Within r2SCAN+rVV10, the (114) surface of Li3La4Bi8 [P-4m2] is found to have an E_surf of 0.80 J/m2. The (021) facet of Sr7CaTa16O48 [Cm, No. 8] was studied in r2SCAN, where its E_surf equals 1.28 J/m2. The (131) facet of orthorhombic trinickel bis(arsenate) was studied in r2SCAN, where its E_surf equals 1.16 J/m2. Within r2SCAN, HfZr4N [P63/mmc, No. 194] is found to have a mean atomic volume of 19.8 A^3/atom. Within r2SCAN, Zr30PtSn18Si5 [R-3m, No. 166] is found to have a bulk modulus B0 of 117 GPa. The (010) surface of La5Pb4 [Pnma] was studied in r2SCAN+rVV10, where its work function Φ equals 4.18 eV. The (10-17) surface of Y2GeS [R-3m] was studied in r2SCAN, where its E_surf equals 0.97 J/m2. Within r2SCAN, SnBrCl [Pnma, No. 62] is found to have a mean atomic volume of 30.3 A^3/atom. The (001) facet of Sm2PbO [P4/nmm, No. 129] was studied in r2SCAN, where its work function Φ equals 3.59 eV. Within r2SCAN, TiMnGa2 [I4/mmm, No. 139] is found to have a maximum local magnetic moment of 3.36 Bohr magnetons, a volume magnetization μ0M of 0.00 T, a modulus of the electron spin polarization P(EF) of 0.00 % and an energy of the lowest non-ferromagnetic order relative to the ferromagnetic state of -123 meV per magnetic atom. Ba2IrO4 [I4/mmm, No. 139] was studied in r2SCAN (remark: the magnetic order is undecided), where its maximum local magnetic moment equals 0.40 Bohr magnetons, its volume magnetization μ0M equals 0.09 T, its modulus of the electron spin polarization P(EF) equals 33 % and its energy of the lowest non-ferromagnetic order relative to the ferromagnetic state equals 0.0 meV per magnetic atom. Measurements on Ba2IrO4 (I4/mmm) find an ordered moment of 0.34 μB (for Ir, muon spin rotation). Within r2SCAN, against HSE06's band edges, magnesium replacing indium in InS (indium(II) sulfide) [Pnnm, No. 58] is found to have an acceptor ionization energy of 0.73 eV and a trap depth of the deepest defect level, relative to the nearest band edge of 0.73 eV. Mg2Sn2SbP3 [C2] was studied in r2SCAN+rVV10, where its bulk modulus B0 equals 57 GPa. HfSnTe4 [Cmc21, No. 36] was studied in HSE06, where its theoretical smallest valence-to-conduction band separation at the same k-point equals 0.52 eV and its theoretical Eg^SOC equals 0.37 eV. LiPdBi [I4mm, No. 107] was studied in r2SCAN, where its crystallographic density Dx equals 9.55 g/cc, its E_compound − E_competing phases equals 55 meV atom⁻¹, its crystal binding energy relative to isolated atoms equals 3.06 eV atom⁻¹ and its electronic density of states at the Fermi level N(EF) equals 0.35 per eV per atom. Within r2SCAN+U, Li2Ni4Si4O13 [P-1, No. 2] is found to have a crystallographic density Dx of 4.03 g/cc and an E_compound − E_competing phases of 32 meV atom⁻¹. Within PBEsol, La2InO2 [I4/mmm] (remark: the magnetic order is undecided) is found to have a maximum local magnetic moment of 0.41 Bohr magnetons, a volume magnetization μ0M of 0.00 T, a modulus of the electron spin polarization P(EF) of 0.00 % and an energy of the lowest non-ferromagnetic order relative to the ferromagnetic state of -1 meV per magnetic atom. Pr11Ni4In9 [Cmmm, No. 65] was studied in r2SCAN+rVV10, where its elongation of the equilibrium morphology equals 1.04, its flatness of the minimum-surface-energy crystal shape equals 1.01, its Wulff area fraction of the main facet family equals 27 %, its average surface energy γ_avg of the Wulff particle equals 1.15 J/m2, its energy of formation of a 5 nm nanocrystal equals -0.330 eV atom⁻¹ and its Wadell sphericity of the Wulff polyhedron equals 0.95. The (10-10) surface of Zr6AuBi2 [P-62m] was studied in r2SCAN, where its E_surf equals 1.46 J/m2. VFeCoSi [F-43m] was studied in r2SCAN, where its net spin moment equals 0.49 μ_B/atom. In experiments on VFeCoSi (alloy, Fm-3m), the saturation moment per atom is 0.525 μB (film, 10 K, saturation magnetisation). LiNi4Cu7 [P-1, No. 2] was studied in r2SCAN, where its formation energy per atom equals 0.02 eV atom⁻¹. InTaO3 [R-3, No. 148] was studied in r2SCAN+rVV10, where its theoretical Eg equals 0.90 eV. Within r2SCAN, Tl4Nb4O13 [F-43m] is found to have an elastic shear modulus of 75 GPa and an E of 192 GPa. Within r2SCAN, against HSE06's band edges, titanium replacing zirconium in MgZrO3 (magnesium zirconium trioxide) [R3c, No. 161] is found to have a donor ionisation energy (EC − ED) of 5.49 eV, an acceptor ionization energy of 5.02 eV and a trap depth of the deepest defect level, relative to the nearest band edge of 1.43 eV.